DFT results

r2SCAN gives tetragonal ScHfSi [I4/mmm] a mean atomic volume of 20.0 Å3/atom. r2SCAN+rVV10 gives trigonal NiCo3S4 [P-3m1] a mean atomic volume of 13.2 Å3/atom. r2SCAN+U+rVV10 predicts that monoclinic MgSn2O5 [Cc] (non-spin-polarized) has a mean atomic volume of 11.8 Å3/atom. Measurements on MgTe2 (Pa-3) find a volume of 28.89 Å³/atom (diffraction). r2SCAN+rVV10 predicts that pyrite-type MgTe2 has a mean atomic volume of 29.1 Å3/atom. r2SCAN+rVV10 predicts that monoclinic CoMnO3(OH) [Pc] has a mean atomic volume of 7.8 Å3/atom. PBEsol gives monoclinic LaMoN3 [C2/c] a mean atomic volume of 15.9 Å3/atom. r2SCAN predicts that triclinic ScAlTiO5 [P-1] has a mean atomic volume of 10.3 Å3/atom. r2SCAN predicts that MgAl2SiO6 [P21/c] has a mean atomic volume of 10.0 Å3/atom. r2SCAN+rVV10 gives rhombohedral BiInTeSe [R-3m] a mean atomic volume of 30.3 Å3/atom. As measured, ZnAl2S4 (Fd-3m) has a volume of 17.88 Å³/atom (diffraction). r2SCAN gives triclinic ZnAl2S4 [P1] a mean atomic volume of 23.8 Å3/atom. r2SCAN+rVV10 gives orthorhombic LaCr3As3 [Pnma] a mean atomic volume of 19.6 Å3/atom. r2SCAN+rVV10 gives tetragonal GaSn3As5 [P-4] a mean atomic volume of 26.4 Å3/atom. r2SCAN gives tetragonal CoPd8Se8 [P-4] a mean atomic volume of 19.7 Å3/atom. r2SCAN predicts that trigonal Mg8VO9 [P-31m] has a mean atomic volume of 9.3 Å3/atom. r2SCAN predicts that Mg3Au2Al5 [I4/mmm] has a mean atomic volume of 19.0 Å3/atom. r2SCAN predicts that Ba4CuO4 [I4/mmm] (no spin) has a mean atomic volume of 20.4 Å3/atom. r2SCAN predicts that monoclinic Nb2S3 [P21/m] has a mean atomic volume of 18.2 Å3/atom. r2SCAN gives monoclinic Sc4BN5 [Cc] a mean atomic volume of 10.8 Å3/atom. r2SCAN+rVV10 gives monoclinic Ta2WO7 [C2/c] a mean atomic volume of 11.7 Å3/atom. r2SCAN predicts that CaNb4Pd2 [P42/mnm] has a mean atomic volume of 20.3 Å3/atom. r2SCAN+U predicts that tetragonal TiV2O6 [P42/m] has a mean atomic volume of 10.1 Å3/atom. r2SCAN gives tetragonal HfFe4Al8 [I4/mmm] a mean atomic volume of 13.9 Å3/atom. r2SCAN gives CaZr5C3 [C2/m] a mean atomic volume of 18.3 Å3/atom. r2SCAN+U gives orthorhombic Cu3PdO4 [Fmmm] a mean atomic volume of 11.2 Å3/atom.